DFT results

Q: What does SevenNet-0 (machine-learned potential) give for tetragonal zinc phosphide?
A: The cell volume per atom is 18.9 Å3/atom.
In the lab, it shows a volume of 18.59 Å³/atom (diffraction).

Task: estimate the r2SCAN result for cubic Sc4SnTe3 (Pm-3m).
Answer: cell volume per atom 25.5 Å3/atom

Q: What does MACE-MPA-0 (machine-learned potential) give for CoPtNi2Si4 (I4mm) (+1.2% biaxial strain in the (001) plane)?
A: The cell volume per atom is 12.5 Å3/atom.

Q: What does PBEsol give for B19 MoRh (+1.2% [100] uniaxial strain)?
A: The mean density of states in a window of roughly ±0.2 eV centred on E_F is 0.774 states/eV per atom, the average v_F is 5.188 10⁵ m/s, the E_strain is 3.038 meV per atom and the stress along the uniaxial loading direction (positive for tension) is 5.514 GPa.

Q: What does HSE06 give for hexagonal Zr6RuTeSe (P-6)?
A: The cell volume per atom is 20.5 Å3/atom.

Q: What does PET-OMat-S (machine-learned potential) give for monoclinic RePd6Au2 (C2/m) ((010)-plane biaxial strain: +1%)?
A: The cell volume per atom is 15.8 Å3/atom.

Task: estimate the r2SCAN result for monoclinic Mn7Fe2O6 (C2/m).
Answer: average distance from the Fe site to its 10 nearest neighbors 2.708 Å

Task: estimate the optB88-vdW result for hexagonal manganese disulfide (MnS2) (P6_3mc) (-3.6% biaxial strain in (0001), no Poisson relaxation).
Answer: theoretical bandgap 0.00 eV
Experiment gives unstrained MnS2 (Pa-3) a band gap of 2.0 eV (approximate value quoted from Zhou et al.).